First-principles data

chalcopyrite AgTlSe2 (I-42d), -2.25% biaxial strain in the (100) plane; CAM-B3LYP; cell volume per atom 29.1 Å³/atom [experimental value: unstrained AgTlSe2 (P-31m): volume 28.01 Å³/atom (diffraction)]
InGaAs2O8 (Immm); DFT-HSE06; average nearest-neighbor distance around In (CN = 6) 2.092 Å
Sr2YAgSe4 (P2/m), at 8 GPa; DFT-r2SCAN (remark: without LO-TO splitting); maximum zone-center phonon frequency (no LO-TO splitting) 222 cm-1
ordered Cd0.25Hg0.75Se0.5Te0.5 (Cmm2); DFT (LDA); cell volume per atom 30.3 Å³/atom
orthorhombic beryllium silicon nitride (Pna2_1), +0.8% biaxial strain parallel to (001); GW (G0W0 from r2SCAN); calculated minimum direct band gap 7.205 eV
ordered Hg0.4Zn0.6S0.4Te0.6 (R3m), under +4.5% shear between [1-100] and [11-20]; DFT-HSE06; elastic strain energy 4.167 meV per atom; shear stress 1.042 GPa
NiIrCo2 (F222); mBEEF; density of electronic states g(E) within roughly 0.4 eV on either side of the Fermi level 0.801 states/eV per atom; electron spin polarization in an energy window around E_F -25.32 %; highest spin magnetic moment among all atomic sites 2.041 μ_B
ordered Ge0.5Sn0.5S1.5Te0.5 (P3m1); rVV10; density of electronic states g(E) within roughly 0.2 eV on either side of the Fermi level 0.436 states/eV per atom
ordered In0.75Al0.25As0.5P0.5 (Fmm2); DFT-PBEsol; formation energy -0.27 eV atom⁻¹
zinc metavanadate (C2), under +5.4% shear between [010] and [001]; DFT-PBEsol; lowest ω_opt(Γ) (< 0 if imaginary) 52.71 cm-1; ε_∞ (isotropic average) 4.615; polarization-averaged long-wavelength refractive index 2.148
Ga5SbAs4 (I-4); DFT (LDA); electron band mass 0.02 m_e
TaZr3C2N2 (P-6m2), with the lattice vectors of TaNb3C2N2; DFT (LDA); density of electronic states g(E) within roughly 0.2 eV on either side of the Fermi level 0.344 states/eV per atom
Mg2Cd2Hg2TeS5 (C2), uniaxial [010] strain of +1.5%; DFT-HSE06 (remark: without LO-TO splitting); maximum zone-center phonon frequency (no LO-TO splitting) 339 cm-1
Zr2AgIn (Pmm2); DFT-r2SCAN; cell volume per atom 21.0 Å³/atom
LuMoN3 (Ama2); DFT-PBEsol; lowest ω_opt(Γ) (< 0 if imaginary) 72.39 cm-1; ε_∞ (isotropic average) 9.039; polarization-averaged long-wavelength refractive index 3.006
Sr3PCl3 (Pm-3m); DFT-PBEsol; electron band mass 0.41 m_e